Simulation summary

Formula, Space group, Case, Functional, Remark, Result, lab value
LiICl2, P6_3/mmc, -, DFT (r2SCAN), doubtful, mean electronic relative permittivity 3.664; long-wavelength refractive index (mean over directions) 1.914, -
BiSb3P4O4, P1, -, MACE-MPA-0+D3(BJ) (machine-learned potential), without LO-TO splitting, highest zone-center phonon frequency 866 cm-1, -
Cs2HgSnS4, C2, -, PET-OMat-S (machine-learned potential), -, volume 34.2 Å³/atom, -
Zr2V2CN3, Cmmm, -, HISS, -, density of states within about 0.2 eV of the Fermi level 0.132 states/eV per atom, -
TiWGe, P4/nmm, -, r²SCAN+SOC, -, density of states within about 0.2 eV of the Fermi level 0.649 states/eV per atom, -
Sc3In2GaN6, P3m1, [1-100]–[0001] shear strain: +1.12%, DFT-PBEsol, -, energy relative to the unstrained cell 0.276 meV/atom; shear stress 0.561 GPa, -
TiCo2Ga, Fm-3m, +1.5% biaxial strain in the (001) plane, DFT-PBEsol, -, volume 12.1 Å³/atom, unstrained TiCo2Ga (Fm-3m): volume = 12.47 Å³/atom (diffraction)
ScZrBi, I4/mmm, -, TM, -, volume 23.8 Å³/atom, -